Relaxed structures from a DFT study of Ir on Pb's site in PbTiO3 (P4mm)

They can include metastable forms and reference structures, such as a clean host or a free molecule. Learned potentials proposed many of the starting structures, and made any amorphous part.

A periodic cell (IrO36Pb11Ti12, charge +1, atomic moments summing to 1.9 μB), relaxed in r2SCAN with forces of up to 0.15 eV/Å left:
60
Lattice="7.6846 -3.8423 4.4826 3.8423 7.6846 -4.4826 -3.8423 7.6846 4.4826" pbc="T T T"
Ir 3.843 7.694 -3.167
O 3.85 5.752 -2.866
Ti 5.878 5.671 -2.445
O 1.886 5.749 -0.683
O 5.812 5.752 -0.69
O 1.885 9.639 -0.681
O 2.015 1.993 -0.523
Pb 3.857 3.88 0
Pb 7.653 3.86 -0.003
Pb 7.649 7.749 0.046
Pb -0.014 11.452 0.018
Pb -0.04 7.686 0.082
Pb 3.91 11.486 0.053
Pb 3.863 7.713 0.159
O 1.955 -0.003 1.598
O 3.865 1.936 1.622
O 7.667 1.907 1.644
O -0.012 1.958 1.601
O 5.773 3.85 1.625
O 1.922 3.878 1.616
O 9.578 3.852 1.605
O 7.653 5.773 1.64
O 5.752 -0.011 1.667
O -0.014 5.758 1.656
O 3.833 5.766 1.657
O 1.905 7.687 1.669
O 5.763 7.693 1.686
O 0.001 9.606 1.67
O 3.848 9.601 1.697
O 1.925 11.498 1.661
Ti 9.517 1.824 2.046
Ti 2.009 2.022 2.009
Ti 9.503 5.868 2.048
Ti 5.759 1.926 2.084
Ti 1.902 5.772 2.107
Ti 5.736 5.753 2.116
Ti 1.92 9.587 2.132
Ti 5.781 9.611 2.238
O 5.77 1.93 3.846
O 1.944 1.95 3.763
O 1.911 5.76 3.865
O 5.769 5.756 3.873
O 1.923 9.592 3.892
O 5.682 -1.832 3.952
O -1.824 5.682 3.961
O 5.695 9.518 3.976
Pb 7.638 0.08 4.482
Pb 0.071 7.649 4.49
Pb 3.832 7.615 4.548
Pb 3.837 3.831 4.66
O 5.745 0.042 6.143
O 0.042 5.747 6.136
O 3.841 1.92 6.221
O 1.911 3.836 6.221
O 5.782 3.841 6.214
O 3.854 5.763 6.226
O 5.767 7.651 6.161
Ti 5.753 1.945 6.705
Ti 5.77 5.734 6.704
Ti 1.959 5.758 6.696

A periodic cell (IrO36Pb11Ti12, charge +3), relaxed in r2SCAN with forces of up to 0.35 eV/Å left:
60
Lattice="7.6846 -3.8423 4.4826 3.8423 7.6846 -4.4826 -3.8423 7.6846 4.4826" pbc="T T T"
Ir 4.182 7.68 -3.888
O 3.929 5.956 -2.81
Ti 5.842 5.639 -2.272
O 1.911 5.904 -0.681
O 1.91 9.468 -0.698
O 1.417 1.39 -0.494
O 5.772 5.662 -0.519
Pb 7.732 3.809 -0.037
Pb 3.868 3.917 0.118
Pb -0.013 7.698 0.059
Pb 3.785 7.695 0.078
Pb 3.899 11.453 0.153
O 10 3.832 1.222
O 5.805 0.024 1.627
O 7.767 2.038 1.636
O 5.737 3.83 1.622
O 7.759 5.623 1.613
O 5.825 7.66 1.613
O 1.914 -0.008 1.711
O 0.076 1.714 1.675
O 3.823 1.895 1.705
O 1.841 3.861 1.716
O 3.815 5.736 1.684
O 1.932 7.692 1.701
O 3.836 9.616 1.696
O 1.867 11.509 1.731
O -0.08 5.829 1.815
O -0.066 9.54 1.845
Ti 5.769 5.763 2.049
Ti 9.6 5.822 2.038
Ti 5.808 1.939 2.071
Ti 9.616 1.861 2.056
Ti 5.775 9.573 2.113
Ti 1.985 2.048 2.187
Ti 1.852 5.803 2.167
Ti 1.861 9.572 2.187
O 5.852 1.88 3.832
O 5.843 5.831 3.814
O 5.82 -1.752 3.889
O 1.916 2.03 3.943
O 1.914 5.797 3.923
O 5.812 9.414 3.856
O 1.931 9.577 3.947
O -2.437 6.288 3.973
Pb 3.873 0.01 4.516
Pb 3.795 3.871 4.503
Pb 7.585 7.587 4.543
Pb 3.873 7.66 4.474
Pb 7.586 0.119 4.555
Pb 0.117 7.684 4.571
O 3.868 1.901 6.06
O 5.698 3.856 6.07
O 3.875 5.808 6.094
O 1.94 3.86 6.189
O 0 5.798 6.216
O 5.809 0.024 6.291
O 5.84 7.67 6.31
Ti 1.967 5.787 6.632
Ti 5.632 2.056 6.697
Ti 5.649 5.643 6.718

A periodic cell (IrO36Pb11Ti12, charge +3, atomic moments summing to 1.8 μB), relaxed in r2SCAN with forces of up to 0.20 eV/Å left:
60
Lattice="7.6846 -3.8423 4.4826 3.8423 7.6846 -4.4826 -3.8423 7.6846 4.4826" pbc="T T T"
Ir 4.251 7.678 -3.803
O 3.935 6.074 -2.711
Ti 5.878 5.643 -2.251
O 1.871 5.916 -0.692
O 1.87 9.456 -0.707
O 1.383 1.405 -0.507
O 5.782 5.683 -0.505
Pb 7.801 3.807 -0.062
Pb 3.881 3.911 0.108
Pb -0.023 7.697 0.066
Pb 3.766 7.694 0.093
Pb 3.907 11.462 0.154
O 9.868 3.832 1.177
O 5.786 0.02 1.623
O 7.743 2.015 1.607
O 5.738 3.838 1.632
O 7.734 5.65 1.597
O 5.803 7.665 1.602
O 2.061 -0.008 1.714
O 3.846 1.938 1.69
O 1.825 3.844 1.714
O 3.803 5.732 1.671
O 1.922 7.691 1.709
O 3.827 9.63 1.691
O 1.84 11.529 1.735
O 0.086 1.595 1.766
O -0.082 5.823 1.811
O -0.072 9.547 1.827
Ti 9.588 1.896 2.04
Ti 5.765 5.762 2.034
Ti 9.569 5.778 2.023
Ti 5.812 1.947 2.062
Ti 5.779 9.571 2.105
Ti 2.026 2.047 2.202
Ti 1.848 5.793 2.16
Ti 1.857 9.58 2.18
O 5.868 1.877 3.827
O 5.85 5.843 3.805
O 5.802 9.4 3.846
O 5.826 -1.741 3.89
O 1.911 5.781 3.918
O 1.909 9.571 3.937
O 1.951 2.033 3.952
O -2.483 6.279 3.963
Pb 3.877 0.003 4.52
Pb 3.81 3.877 4.513
Pb 7.565 7.553 4.533
Pb 3.877 7.669 4.467
Pb 7.566 0.144 4.552
Pb 0.141 7.678 4.554
O 3.873 1.884 6.056
O 5.695 3.855 6.09
O 3.881 5.821 6.079
O 1.962 3.852 6.185
O 0.028 5.745 6.218
O 5.825 -0.002 6.283
O 5.849 7.692 6.296
Ti 1.981 5.785 6.635
Ti 5.624 2.045 6.706
Ti 5.644 5.654 6.725

A periodic cell (IrO36Pb11Ti12, charge -1), relaxed in r2SCAN with forces of up to 0.14 eV/Å left:
60
Lattice="7.6846 -3.8423 4.4826 3.8423 7.6846 -4.4826 -3.8423 7.6846 4.4826" pbc="T T T"
O 3.859 5.633 -2.844
Ir 3.842 7.677 -2.831
Ti 5.799 5.756 -2.395
O 2.023 2.014 -0.593
O 1.913 5.738 -0.644
O 5.814 5.782 -0.632
O 1.925 9.628 -0.623
Pb -0.002 3.861 0.012
Pb 7.69 3.866 0.013
Pb 0.012 11.506 0.018
Pb 3.842 3.834 0.051
Pb -0.015 7.679 0.094
Pb 3.87 7.702 0.073
Pb 7.697 7.7 0.089
Pb 3.865 11.536 0.089
O 2.045 0.005 1.611
O 3.866 1.947 1.631
O 7.678 1.885 1.647
O 0.008 2.036 1.621
O 5.796 3.847 1.644
O 9.484 3.848 1.642
O 1.934 3.858 1.624
O 0.002 5.742 1.632
O 0.01 9.622 1.637
O 5.752 -0.007 1.655
O 3.851 5.74 1.691
O 7.682 5.778 1.66
O 1.884 7.683 1.687
O 5.799 7.694 1.718
O 3.858 9.62 1.717
O 1.945 11.516 1.661
Ti 1.955 1.948 2.075
Ti 5.771 1.929 2.092
Ti 9.6 1.902 2.075
Ti 1.93 5.764 2.104
Ti 5.763 5.761 2.12
Ti 9.598 5.786 2.095
Ti 1.938 9.603 2.116
Ti 5.779 9.609 2.202
O 1.952 1.936 3.832
O 5.685 -1.847 3.915
O 5.767 1.936 3.854
O -1.815 5.686 3.909
O 1.906 5.745 3.862
O 5.777 5.74 3.882
O 1.918 9.604 3.876
O 5.708 9.55 3.946
Pb 0.037 7.66 4.498
Pb 3.841 3.833 4.636
Pb 3.853 7.669 4.56
O 5.747 0.021 6.144
O 0.028 5.745 6.133
O 5.75 7.664 6.123
O 3.855 1.934 6.198
O 1.923 3.841 6.194
O 5.799 3.843 6.171
O 3.849 5.762 6.187
Ti 5.775 5.762 6.632
Ti 5.771 1.925 6.65
Ti 1.937 5.761 6.654

A periodic cell (IrO36Pb11Ti12, atomic moments summing to 0.9 μB), relaxed in r2SCAN with forces of up to 0.17 eV/Å left:
60
Lattice="7.6846 -3.8423 4.4826 3.8423 7.6846 -4.4826 -3.8423 7.6846 4.4826" pbc="T T T"
Ir 3.844 7.676 -2.961
O 3.859 5.623 -2.853
Ti 5.82 5.699 -2.418
O 1.917 5.735 -0.67
O 5.818 5.758 -0.66
O 1.928 9.63 -0.656
O 2.023 2.011 -0.563
Pb 3.851 3.857 0.024
Pb 7.667 3.862 0.016
Pb 0.006 11.491 0.011
Pb -0.021 7.679 0.085
Pb 3.875 7.711 0.147
Pb 7.681 7.721 0.07
Pb 3.89 11.514 0.074
O 1.969 0.008 1.638
O 3.861 1.939 1.634
O 7.68 1.898 1.645
O 0.008 2.043 1.609
O 5.788 3.848 1.635
O 9.561 3.846 1.649
O 1.94 3.88 1.625
O 0.001 5.752 1.646
O 5.755 -0.008 1.662
O 3.849 5.759 1.683
O 7.682 5.766 1.653
O 1.901 7.687 1.675
O 5.796 7.691 1.707
O 0.013 9.614 1.653
O 3.86 9.601 1.717
O 1.958 11.499 1.664
Ti 9.579 1.845 2.055
Ti 5.769 1.928 2.091
Ti 1.972 2.011 2.054
Ti 1.918 5.777 2.112
Ti 5.76 5.755 2.123
Ti 9.578 5.842 2.07
Ti 1.932 9.597 2.129
Ti 5.787 9.613 2.225
O 1.95 1.954 3.808
O 5.685 -1.838 3.935
O 5.767 1.941 3.851
O -1.817 5.687 3.936
O 5.779 5.738 3.881
O 1.901 5.764 3.871
O 1.918 9.598 3.89
O 5.715 9.534 3.966
Pb 7.669 0.035 4.478
Pb 0.059 7.659 4.508
Pb 3.843 3.832 4.646
Pb 3.845 7.643 4.556
O 5.74 0.039 6.143
O 0.028 5.754 6.136
O 5.747 7.645 6.13
O 3.853 1.933 6.21
O 1.914 3.839 6.211
O 5.798 3.842 6.186
O 3.849 5.757 6.207
Ti 5.77 1.94 6.679
Ti 5.776 5.744 6.664
Ti 1.945 5.758 6.676

A periodic cell (IrO36Pb11Ti12, charge +2, atomic moments summing to 2.8 μB), relaxed in r2SCAN with forces of up to 0.23 eV/Å left:
60
Lattice="7.6846 -3.8423 4.4826 3.8423 7.6846 -4.4826 -3.8423 7.6846 4.4826" pbc="T T T"
Ir 3.839 7.684 -3.172
O 3.845 5.801 -2.914
Ti 5.92 5.633 -2.477
O 1.89 5.749 -0.694
O 5.808 5.749 -0.722
O 1.888 9.636 -0.705
O 2.03 2 -0.495
Pb 3.871 3.906 -0.034
Pb 7.623 3.857 -0.023
Pb -0.048 7.684 0.083
Pb 3.866 7.723 0.17
O 1.883 -0.002 1.551
O -0.006 1.885 1.551
O 3.87 1.912 1.633
O 5.76 3.848 1.616
O 1.9 3.883 1.626
O 9.639 3.85 1.554
O 3.823 5.76 1.645
O 7.643 5.755 1.649
O 5.767 -0.006 1.679
O 7.667 1.929 1.653
O -0.014 5.77 1.67
O 1.908 7.688 1.666
O 5.762 7.689 1.688
O 0.001 9.598 1.676
O 3.849 9.606 1.696
O 1.911 11.492 1.664
Ti 9.481 1.783 2.039
Ti 2.057 2.069 1.991
Ti 9.461 5.909 2.027
Ti 5.762 1.929 2.093
Ti 1.899 5.788 2.107
Ti 5.711 5.752 2.119
Ti 1.923 9.576 2.136
Ti -1.93 5.799 2.255
Ti -1.911 9.567 2.251
Ti 5.778 9.609 2.264
O 1.941 1.948 3.744
O 5.775 1.934 3.854
O 1.916 5.775 3.867
O 5.755 5.754 3.877
O 1.926 9.586 3.896
O 5.676 -1.819 3.981
O -1.815 5.678 3.994
O 5.685 9.503 4
Pb 3.781 0.091 4.516
Pb 7.623 0.118 4.469
Pb 0.1 3.78 4.525
Pb 0.107 7.645 4.474
Pb 3.824 7.59 4.53
Pb 7.664 7.57 4.482
Pb 3.845 3.83 4.684
O 0.053 5.769 6.145
O 5.768 0.049 6.156
O 3.841 1.912 6.25
O 1.911 3.839 6.248
O 5.777 3.841 6.247
O 5.784 7.644 6.176
O 3.859 5.768 6.258
Ti 1.971 5.761 6.725

A periodic cell (IrO69Pb22Ti23, charge +1, atomic moments summing to 1.9 μB), relaxed in r2SCAN:
115
Lattice="-11.5269 3.8423 0 0 -11.5269 4.4826 -3.8423 7.6846 8.9651" pbc="T T T"
Ir -11.518 3.85 1.333
O -1.937 0.008 1.64
O -11.523 1.902 1.628
O -9.572 3.851 1.638
O -3.865 -1.924 1.67
O -9.603 -0.026 1.681
O -5.752 0.01 1.681
O -7.656 1.923 1.676
O -3.853 1.933 1.682
Ti -2.012 -2.017 2.072
Ti -9.611 -1.95 2.144
Ti -5.785 -1.908 2.132
Ti -9.511 1.834 2.08
Ti -5.755 1.935 2.15
Ti -2 2.029 2.096
O -1.938 -1.938 3.822
O -9.584 1.908 3.829
O -1.931 1.952 3.845
O -9.571 5.785 3.844
O -5.764 -5.767 3.908
O -1.899 -5.778 3.9
O -9.618 -1.929 3.904
O -5.763 -1.909 3.891
O -5.76 1.93 3.907
O -1.99 -9.534 3.985
O -9.522 -5.693 3.997
Pb -7.629 -7.665 4.523
Pb -3.852 -7.638 4.545
Pb -11.514 -3.779 4.532
Pb -7.638 -3.792 4.56
Pb -3.839 -3.821 4.589
Pb -11.515 0.023 4.585
Pb -7.667 0.014 4.609
Pb -3.838 0.015 4.592
Pb -11.514 3.857 4.648
Pb -7.653 3.864 4.616
Pb -3.837 3.882 4.637
O -11.515 -5.732 6.129
O -5.757 -7.673 6.169
O -1.911 -7.645 6.171
O -7.643 -5.746 6.17
O -3.822 -5.746 6.166
O -9.594 -3.8 6.176
O -5.748 -3.828 6.17
O -1.912 -3.819 6.155
O -11.514 -1.901 6.167
O -7.676 -1.899 6.189
O -3.831 -1.908 6.16
O -9.6 0.021 6.173
O -5.747 0.008 6.172
O -11.52 1.93 6.174
O -7.681 1.928 6.191
O -3.833 1.932 6.186
O -9.593 3.847 6.181
O -5.758 3.848 6.206
O -13.444 3.85 6.172
O -11.521 5.772 6.184
O -7.674 5.765 6.201
O -13.44 7.688 6.205
Ti -9.493 -5.655 6.578
Ti -5.718 -5.749 6.634
Ti -1.905 -5.718 6.629
Ti -9.596 -1.881 6.646
Ti -5.75 -1.915 6.634
Ti -1.922 -1.912 6.638
Ti -5.756 1.921 6.638
Ti -13.447 5.769 6.646
Ti -9.592 5.769 6.638
Ti -9.601 1.925 6.65
Ti -5.749 5.769 6.725
O -5.731 -5.748 8.389
O -13.446 -1.887 8.384
O -9.604 -1.9 8.404
O -5.736 -1.927 8.39
O -13.456 1.914 8.392
O -9.611 1.924 8.408
O -5.745 1.918 8.399
O -13.455 5.763 8.405
O -9.593 5.776 8.398
O -5.834 5.691 8.468
O -13.365 9.53 8.466
Pb -7.72 3.8 9.034
Pb -3.84 3.783 9.001
Pb -11.502 7.654 9.026
Pb -7.716 7.694 9.002
Pb -11.534 -3.816 9.098
Pb -7.641 -3.835 9.113
Pb -3.841 -0.054 9.104
Pb -11.551 0 9.118
Pb -7.669 -0.03 9.102
Pb -11.551 3.806 9.105
Pb -3.835 -3.844 9.168
O -5.759 3.811 10.641
O -3.835 -5.776 10.74
O -9.597 -3.844 10.666
O -5.772 -3.847 10.735
O -11.527 -1.926 10.682
O -7.672 -1.923 10.683
O -3.835 -1.917 10.743
O -13.428 -0.003 10.744
O -9.605 0 10.677
O -5.756 -0.02 10.684
O -11.532 1.92 10.693
O -7.68 1.911 10.667
O -3.84 1.912 10.651
O -13.447 3.824 10.69
O -9.608 3.843 10.662
O -11.534 5.759 10.659
Ti -9.599 -1.918 11.106
Ti -9.605 1.928 11.11
Ti -5.76 1.889 11.106
Ti -13.447 -1.915 11.206
Ti -5.746 -1.938 11.208
Ti -13.452 1.903 11.219
O -9.599 -1.921 12.87

A periodic cell (IrO69Pb22Ti23, charge +3), relaxed in r2SCAN with forces of up to 0.26 eV/Å left:
115
Lattice="-11.5269 3.8423 0 0 -11.5269 4.4826 -3.8423 7.6846 8.9651" pbc="T T T"
Ir -11.159 3.839 0.594
O -1.517 -0.004 1.243
O -5.81 -0.009 1.63
O -1.828 -3.802 1.718
O -3.8 -1.79 1.671
O -9.648 0 1.731
O -3.772 1.763 1.669
O -7.684 1.952 1.69
O -11.427 2.118 1.652
O -9.586 3.839 1.705
Ti -1.927 -1.94 2.023
Ti -1.907 1.939 2.027
Ti -5.769 -1.914 2.135
Ti -5.729 1.889 2.117
Ti -9.632 -1.975 2.179
Ti -9.509 1.805 2.215
O -1.889 -1.793 3.771
O -1.881 1.811 3.778
O -5.737 -5.795 3.95
O -1.885 -5.833 3.907
O -9.622 -1.917 3.934
O -5.788 -1.939 3.896
O -5.735 1.893 3.867
O -10.116 -6.305 3.961
O -9.558 1.866 3.964
O -9.578 5.826 3.981
Pb -3.807 -7.662 4.534
Pb -11.536 -3.788 4.534
Pb -7.557 -7.69 4.566
Pb -7.604 -3.756 4.605
Pb -3.815 -3.82 4.612
Pb -11.518 0.021 4.618
Pb -7.677 0.013 4.642
Pb -3.81 0.011 4.602
Pb -7.671 3.847 4.635
Pb -3.854 3.827 4.604
Pb -11.567 3.862 4.603
O -5.706 -7.72 6.149
O -11.422 -5.974 6.139
O -5.75 3.84 6.144
O -1.824 -7.727 6.186
O -7.682 -5.817 6.18
O -3.804 -5.785 6.183
O -9.643 -3.856 6.209
O -5.752 -3.856 6.157
O -1.913 -3.831 6.191
O -7.692 -1.96 6.186
O -11.517 -1.914 6.165
O -3.836 -1.93 6.196
O -9.599 0.004 6.229
O -5.77 0.004 6.228
O -11.53 1.926 6.199
O -7.68 1.939 6.226
O -3.833 1.924 6.202
O -13.445 3.854 6.199
O -9.605 3.854 6.221
O -11.561 5.785 6.211
O -7.699 5.775 6.229
O -13.491 7.742 6.363
Ti -5.724 -5.78 6.614
Ti -1.896 -5.74 6.642
Ti -5.755 -1.904 6.649
Ti -9.639 5.76 6.639
Ti -9.513 -5.652 6.716
Ti -9.622 -1.892 6.666
Ti -1.913 -1.899 6.673
Ti -9.618 1.938 6.664
Ti -5.76 1.929 6.655
Ti -13.46 5.775 6.706
Ti -5.785 5.76 6.66
O -5.749 -5.774 8.365
O -13.422 -1.917 8.395
O -9.651 -1.91 8.427
O -5.771 -1.933 8.403
O -13.438 1.946 8.429
O -9.626 1.953 8.432
O -5.741 1.996 8.419
O -5.763 5.641 8.402
O -9.655 5.799 8.412
O -13.96 10.137 8.443
O -13.45 5.712 8.464
Pb -7.712 7.673 8.921
Pb -3.942 -3.85 8.999
Pb -7.73 3.802 9.042
Pb -3.874 3.795 9.029
Pb -7.708 -3.818 9.133
Pb -11.535 0.006 9.115
Pb -7.704 -0.003 9.109
Pb -3.864 -0.016 9.078
Pb -11.487 7.577 9.06
Pb -11.591 -3.779 9.188
Pb -11.591 3.768 9.172
O -13.515 0 10.545
O -3.871 -5.764 10.58
O -3.873 -1.92 10.596
O -5.773 0.007 10.648
O -9.643 -3.812 10.716
O -5.776 -3.846 10.706
O -7.708 -1.914 10.702
O -9.592 0.02 10.699
O -3.843 1.905 10.661
O -7.677 1.962 10.688
O -9.597 3.857 10.697
O -11.548 5.772 10.675
O -11.609 -1.851 10.821
O -11.591 1.879 10.838
O -13.488 3.77 10.847
Ti -9.647 -1.901 11.149
Ti -5.785 -1.925 11.135
Ti -5.759 1.903 11.109
Ti -13.598 -1.817 11.163
Ti -13.593 1.806 11.164
Ti -9.626 1.927 11.152
O -9.594 -1.904 12.914
O -5.763 -1.815 12.877

A periodic cell (IrO69Pb22Ti23, charge -1), relaxed in r2SCAN:
115
Lattice="-11.5269 3.8423 0 0 -11.5269 4.4826 -3.8423 7.6846 8.9651" pbc="T T T"
O -3.85 -1.944 1.672
O -9.58 -0.01 1.682
O -5.738 0.007 1.686
O -2.04 0.011 1.67
O -11.518 1.806 1.666
O -7.663 1.908 1.68
O -3.85 1.956 1.68
Ir -11.525 3.846 1.67
O -9.484 3.852 1.663
Ti -9.6 -1.913 2.133
Ti -5.751 -1.908 2.132
Ti -1.933 -1.933 2.115
Ti -9.578 1.911 2.124
Ti -5.756 1.933 2.143
Ti -1.933 1.95 2.128
O -5.772 -5.754 3.896
O -1.91 -5.755 3.893
O -9.535 -5.687 3.936
O -9.604 -1.914 3.893
O -5.742 -1.903 3.891
O -1.93 -1.93 3.874
O -9.585 1.918 3.884
O -5.757 1.932 3.904
O -1.927 1.946 3.888
O -9.584 5.78 3.884
Pb -7.681 -7.676 4.535
Pb -11.521 -3.84 4.529
Pb -3.839 -7.673 4.582
Pb -7.676 -3.83 4.576
Pb -3.835 -3.829 4.583
Pb -11.522 0.008 4.596
Pb -7.676 0.01 4.595
Pb -3.835 0.009 4.596
Pb -11.517 3.851 4.561
Pb -7.664 3.858 4.617
Pb -3.836 3.864 4.614
O -11.52 -5.641 6.145
O -5.777 -7.672 6.166
O -1.929 -7.66 6.158
O -7.665 -5.728 6.161
O -3.84 -5.747 6.162
O -9.584 -3.815 6.162
O -5.75 -3.83 6.164
O -1.923 -3.835 6.156
O -11.519 -1.908 6.159
O -7.671 -1.899 6.176
O -3.834 -1.922 6.158
O -9.592 0.006 6.163
O -5.74 0.006 6.166
O -11.522 1.897 6.202
O -7.674 1.913 6.177
O -3.838 1.94 6.176
O -13.472 3.849 6.205
O -9.568 3.845 6.207
O -5.765 3.85 6.19
O -11.522 5.8 6.209
O -7.673 5.777 6.185
O -13.455 7.694 6.186
Ti -5.754 -5.755 6.619
Ti -1.916 -5.753 6.613
Ti -9.576 -5.731 6.606
Ti -9.6 -1.912 6.624
Ti -5.752 -1.92 6.622
Ti -1.916 -1.915 6.631
Ti -9.606 1.923 6.638
Ti -5.757 1.922 6.629
Ti -13.44 5.765 6.641
Ti -9.601 5.761 6.638
Ti -5.753 5.777 6.692
O -5.752 -5.752 8.378
O -13.449 -1.91 8.372
O -9.605 -1.918 8.384
O -5.744 -1.926 8.379
O -13.459 1.904 8.388
O -9.608 1.903 8.395
O -5.755 1.913 8.388
O -5.822 5.708 8.433
O -13.451 5.769 8.399
O -9.589 5.765 8.396
O -13.378 9.54 8.429
Pb -3.835 3.849 9.017
Pb -7.671 7.701 9.014
Pb -11.535 -3.826 9.099
Pb -7.662 -3.844 9.093
Pb -3.841 -3.845 9.132
Pb -11.542 0 9.092
Pb -7.67 -0.011 9.09
Pb -3.837 -0.014 9.091
Pb -11.533 3.834 9.094
Pb -7.686 3.843 9.064
Pb -11.516 7.69 9.066
O -3.837 1.926 10.647
O -5.776 3.827 10.638
O -3.841 -5.769 10.698
O -9.589 -3.838 10.657
O -5.77 -3.838 10.694
O -11.528 -1.928 10.664
O -7.676 -1.914 10.659
O -3.837 -1.909 10.692
O -13.432 -0.001 10.695
O -9.61 -0.002 10.655
O -5.753 -0.003 10.659
O -11.53 1.919 10.657
O -7.685 1.905 10.658
O -13.444 3.84 10.659
O -9.611 3.838 10.654
O -11.517 5.756 10.653
Ti -9.601 -1.919 11.102
Ti -9.606 1.927 11.102
Ti -5.758 1.926 11.099
Ti -13.453 -1.912 11.171
Ti -5.749 -1.924 11.161
Ti -13.452 1.917 11.16
O -9.599 -1.919 12.861
O -5.828 -1.851 12.902

A periodic cell (IrO69Pb22Ti23, atomic moments summing to 0.9 μB), relaxed in r2SCAN with forces of up to 0.14 eV/Å left:
115
Lattice="-11.5269 3.8423 0 0 -11.5269 4.4826 -3.8423 7.6846 8.9651" pbc="T T T"
O -11.515 1.793 1.642
Ir -11.523 3.844 1.566
O -3.85 -1.927 1.666
O -9.567 -0.028 1.674
O -5.744 0.013 1.685
O -1.963 0.017 1.682
O -7.661 1.922 1.676
O -3.846 1.95 1.68
O -9.557 3.856 1.682
Ti -1.949 -1.984 2.081
Ti -9.599 -1.934 2.14
Ti -5.759 -1.908 2.132
Ti -9.558 1.858 2.094
Ti -5.754 1.939 2.143
Ti -1.95 2.014 2.102
O -1.922 -1.939 3.835
O -9.587 1.904 3.849
O -5.77 -5.76 3.907
O -1.911 -5.754 3.898
O -9.598 -1.913 3.899
O -5.744 -1.902 3.891
O -5.756 1.936 3.902
O -1.92 1.963 3.857
O -9.583 5.798 3.858
O -1.988 -9.53 3.965
O -9.523 -5.685 3.968
Pb -7.65 -7.665 4.548
Pb -11.514 -3.81 4.529
Pb -3.848 -7.646 4.564
Pb -7.652 -3.804 4.567
Pb -3.835 -3.819 4.583
Pb -11.517 0.019 4.586
Pb -7.668 0.014 4.597
Pb -3.831 0.014 4.588
Pb -11.511 3.858 4.638
Pb -7.657 3.863 4.616
Pb -3.837 3.879 4.63
O -11.516 -5.633 6.13
O -5.763 -7.666 6.17
O -1.933 -7.635 6.16
O -7.658 -5.733 6.168
O -3.831 -5.734 6.166
O -9.572 -3.79 6.166
O -5.75 -3.822 6.168
O -1.915 -3.818 6.156
O -11.515 -1.899 6.167
O -7.669 -1.888 6.184
O -3.828 -1.909 6.158
O -9.593 0.023 6.166
O -5.739 0.012 6.162
O -11.519 1.918 6.191
O -7.675 1.924 6.179
O -3.831 1.936 6.178
O -13.452 3.855 6.185
O -9.579 3.852 6.195
O -5.76 3.853 6.198
O -11.517 5.79 6.198
O -7.67 5.774 6.193
O -13.446 7.696 6.199
Ti -9.551 -5.668 6.585
Ti -5.737 -5.743 6.627
Ti -1.91 -5.723 6.621
Ti -9.595 -1.883 6.634
Ti -5.748 -1.91 6.626
Ti -1.918 -1.908 6.634
Ti -9.598 1.928 6.644
Ti -5.753 1.924 6.631
Ti -13.441 5.775 6.645
Ti -9.589 5.775 6.639
Ti -5.747 5.775 6.716
O -5.743 -5.746 8.384
O -13.446 -1.892 8.379
O -9.6 -1.902 8.394
O -5.738 -1.921 8.384
O -13.455 1.914 8.39
O -9.606 1.915 8.4
O -5.755 1.908 8.389
O -13.443 5.76 8.401
O -9.582 5.778 8.398
O -5.825 5.704 8.457
O -13.367 9.539 8.452
Pb -7.699 3.823 9.05
Pb -3.835 3.822 9.006
Pb -11.503 7.675 9.048
Pb -7.7 7.705 9.02
Pb -11.532 -3.817 9.1
Pb -7.647 -3.834 9.104
Pb -3.837 -3.842 9.149
Pb -11.541 0.002 9.107
Pb -7.667 -0.016 9.096
Pb -3.839 -0.026 9.104
Pb -11.537 3.826 9.103
O -5.783 3.811 10.63
O -3.836 -5.765 10.723
O -9.589 -3.835 10.663
O -5.769 -3.841 10.718
O -11.526 -1.923 10.678
O -7.672 -1.915 10.674
O -3.834 -1.913 10.721
O -13.427 0 10.719
O -9.607 0.001 10.67
O -5.752 -0.012 10.677
O -11.528 1.922 10.675
O -7.683 1.903 10.663
O -3.835 1.925 10.656
O -13.443 3.831 10.677
O -9.6 3.841 10.659
O -11.517 5.753 10.656
Ti -9.598 -1.914 11.109
Ti -9.603 1.928 11.111
Ti -5.758 1.907 11.104
Ti -13.448 -1.91 11.195
Ti -5.745 -1.93 11.189
Ti -13.448 1.91 11.193
O -9.595 -1.914 12.871
